Benchmark for C5H8ClN3 (C2/m)

Volume. Calculations give 9.39 Å³/atom with r2SCAN+rVV10. Measurements give 9.72 Å³/atom (100 K, diffraction).